First-principles data

NaReO4 (I41/a)
functional: hybrid DFT (HSE06)
calculated least direct gap: 5.41 eV
density: 5.22 g/cm³
energy above competing phases: 13 meV/atom
experiment: density = 5.24 g/cm³

ordered Mg0.2Cd0.8Te (I-4)
functional: hybrid DFT (HSE06)
calculated least direct gap: 1.86 eV
calculated band gap with spin-orbit coupling: 1.57 eV

Cu3Ga2(SeO3)6 (P21/c)
functional: DFT (r2SCAN)
calculated least direct gap: 1.22 eV

BaZnPF (P4/nmm)
functional: hybrid DFT (HSE06)
calculated least direct gap: 1.24 eV
calculated band gap with spin-orbit coupling: 1.21 eV
density: 5.11 g/cm³
energy above competing phases: -8 meV/atom

ordered Mg0.2Zn0.8Se (P3m1)
functional: hybrid DFT (HSE06)
calculated least direct gap: 2.51 eV
calculated band gap with spin-orbit coupling: 2.37 eV

MnNb3O6 (C2/m)
functional: DFT (r2SCAN)
calculated least direct gap: 0.20 eV

CdIn2GeP4 (I-42m)
functional: HSE06+D3
calculated least direct gap: 1.77 eV
calculated band gap with spin-orbit coupling: 1.75 eV
density: 4.82 g/cm³
energy above competing phases: 5 meV/atom

Bi2OS2 (P4/nmm)
functional: hybrid DFT (HSE06)
calculated least direct gap: 1.28 eV
experiment: optical gap = 0.99 eV (from a Tauc plot that assumes a direct transition, at an unstated temperature, by diffuse reflectance, on a powder)

Ga3SiCN3 (Pmn21)
functional: hybrid DFT (HSE06)
calculated least direct gap: 3.45 eV

Tl2Cu2SnS4 (Ibam)
functional: hybrid DFT (HSE06)
calculated least direct gap: 1.55 eV
calculated band gap with spin-orbit coupling: 0.90 eV
experiment: band gap = 1.4 eV (powder)

willemite (Zn2SiO4)
functional: r2SCANh
calculated least direct gap: 4.48 eV
density: 4.28 g/cm³
experiment: band gap = 5.4 eV (willemite), density = 3.9 g/cm³ (willemite)

BaGa2Se2S2 (Cccm)
functional: hybrid DFT (HSE06)
calculated least direct gap: 3.55 eV

PbCl2-type BaBrCl (Pnma)
functional: r2SCAN+rVV10
calculated least direct gap: 5.27 eV

NaBi2FeO6 (P21)
functional: r2SCAN+U
calculated least direct gap: 1.47 eV
calculated band gap with spin-orbit coupling: 1.44 eV

CaZnTi2O6 (R3)
functional: DFT (r2SCAN)
calculated least direct gap: 3.88 eV

ordered Sr0.25Ca0.75O (Pm-3m)
functional: hybrid DFT (HSE06)
calculated least direct gap: 5.02 eV
density: 3.83 g/cm³
energy above competing phases: 41 meV/atom

CuBSeS (I212121)
functional: hybrid DFT (HSE06)
calculated least direct gap: 2.56 eV
calculated band gap with spin-orbit coupling: 2.54 eV
density: 4.96 g/cm³
energy above competing phases: 10 meV/atom

Ag8Zn4Sc3NbF28 (P1)
functional: hybrid DFT (HSE06)
calculated least direct gap: 2.04 eV

Na2Mo3Te3O16 (C2)
functional: hybrid DFT (HSE06)
calculated least direct gap: 3.69 eV
calculated band gap with spin-orbit coupling: 3.52 eV
experiment: band gap = 2.95 eV

Ra4GeSiSe8 (Pmc21)
functional: hybrid DFT (HSE06)
calculated least direct gap: 2.55 eV

FeGeAsO6 (P-31c)
functional: hybrid DFT (HSE06)
calculated least direct gap: 3.52 eV
density: 5.74 g/cm³
energy above competing phases: 50 meV/atom

TlY(BO3)2 (R-3)
functional: hybrid DFT (HSE06)
calculated least direct gap: 4.72 eV
calculated band gap with spin-orbit coupling: 4.04 eV
density: 5.86 g/cm³
energy above competing phases: 15 meV/atom

MgSb2Te4 (R-3m)
functional: hybrid DFT (HSE06)
calculated least direct gap: 0.95 eV
calculated band gap with spin-orbit coupling: 0.67 eV

lithium niobite (LiNbO2)
functional: hybrid DFT (HSE06)
calculated least direct gap: 2.44 eV
density: 5.81 g/cm³
energy above competing phases: -118 meV/atom

ErInTe2 (R-3m)
functional: hybrid DFT (HSE06)
remark: 4f levels left out
calculated least direct gap: 1.49 eV
calculated band gap with spin-orbit coupling: 0.32 eV

Ba2Zr3Nb4O18 (P21/c)
functional: hybrid DFT (HSE06)
calculated least direct gap: 4.92 eV

CaO (F-43m)
functional: hybrid DFT (HSE06)
calculated least direct gap: 5.35 eV
density: 2.63 g/cm³
energy above competing phases: 213 meV/atom
experiment: CaO (cubic, Fm-3m): density = 3300 kg/m³ (293 K); CaO (phase not stated): smallest direct gap = 6.88 eV (2 K, at X)

ZnBeTe2 (I-42d)
functional: hybrid DFT (HSE06)
calculated least direct gap: 2.87 eV
calculated band gap with spin-orbit coupling: 2.50 eV

Cu2HgSiTe3S (Cm)
functional: hybrid DFT (HSE06)
calculated least direct gap: 0.91 eV
calculated band gap with spin-orbit coupling: 0.67 eV

Li2GeTeO6 (R3)
functional: hybrid DFT (HSE06)
calculated least direct gap: 5.47 eV
experiment: band gap = 4.65 eV (powder, diffuse reflectance)

SrHgO2 (R-3m)
functional: hybrid DFT (HSE06)
calculated least direct gap: 4.26 eV
calculated band gap with spin-orbit coupling: 3.98 eV
density: 6.52 g/cm³
energy above competing phases: -193 meV/atom

CuAl3As2Se2 (P-4m2)
functional: hybrid DFT (HSE06)
calculated least direct gap: 2.03 eV
calculated band gap with spin-orbit coupling: 1.97 eV